Calculated properties

cubic Br6Cs2Sn, on the r2SCAN+rVV10 structure by G0W0 and the Bethe-Salpeter equation, for the lowest exciton, which may be dark or indirect -> theoretical optical gap 2.96 eV
ZrSi2 in Cmcm by vdW-DF-cx -> elastic constant C33 288 GPa, elastic constant C44 111 GPa, elastic constant C66 114 GPa
CsVO3 in Pbcm by optB86b-vdW -> formation energy -2.52 eV per atom
rutile F2Fe in P42/mnm by PBE+D3 (remark: D3 may have made this false) -> elastic constant C33 161 GPa, elastic constant C44 32.9 GPa, elastic constant C66 73.2 GPa [expt.: C33 = 173.2 GPa (298 K)]
garnet-type Al2Co3O12Si3 by optB88-vdW (remark: in its own antiferromagnetic order) -> net magnetic moment 0.00 μB per atom
half-Heusler CoSbZr by BLYP -> formation energy -0.68 eV per atom
hcp Tc in P63/mmc by DFT (PBE) -> volume 14.4 Å³ per atom [expt.: volume = 14.30 Å³/atom (diffraction)]
L12 Rh3Zr by r²SCAN+rVV10 -> elastic constant C33 356 GPa, elastic constant C44 158 GPa, elastic constant C66 158 GPa
O6RbTe2Y in Pnma by r²SCAN, corrected for spin-orbit coupling -> theoretical band gap 3.49 eV
Ti5Ge3 in P63/mcm by revPBE+D3 -> volume 15.2 Å³ per atom [expt.: volume = 16.06 Å³/atom (diffraction)]
pyrite-type NiS2 in Pa-3 by LAK -> isotropic shear modulus 57.1 GPa, isotropic Young's modulus 138 GPa, isotropic Poisson's ratio 0.210, elastic constant C11 152 GPa, elastic constant C12 42.7 GPa, elastic constant C13 42.7 GPa
RbClO3 in R3m by BLYP (remark: it relaxed far from the starting structure; the highest polar mode's) -> TO phonon at Γ 848 cm⁻¹